DFT results

compound  space group  expt.  method  remark  result
LuMg2TaN4  C2/c, no. 15  -  r2SCAN meta-GGA  -  ΔHf -1.48 eV atom⁻¹
K2CaSnO4  I-4  -  r2SCAN meta-GGA  -  total magnetic moment per atom 0.00 μB per atom
NbI3 (niobium(III) iodide)  Pmmn, no. 59  -  r2SCAN+D4  the crystal is unstable  energy required to liberate iodine as a solid 0.21 eV per I atom
LiLaP2  P21/m, no. 11  -  r2SCAN meta-GGA  -  ΔHf -1.18 eV atom⁻¹
Ti3Rh  Pm-3n, no. 223  -  DFT (PBE)  -  crystal density 6.46 g cm⁻³; cohesive energy per atom 5.81 eV atom⁻¹; total DOS at the Fermi energy 1.64 per eV per atom
CsMnZrAsS2  Cmcm, no. 63  -  r2SCAN+rVV10  -  V/N 25.8 A^3/atom
Co2FeSi  Fm-3m  formation enthalpy -0.398 eV/atom (powder, 298 K, high-temperature direct synthesis calorimetry)  r2SCAN meta-GGA  -  ΔHf -0.42 eV atom⁻¹
CdGa2SiAs4  I-42m  -  HSE06 hybrid DFT  -  calculated energy band gap 1.26 eV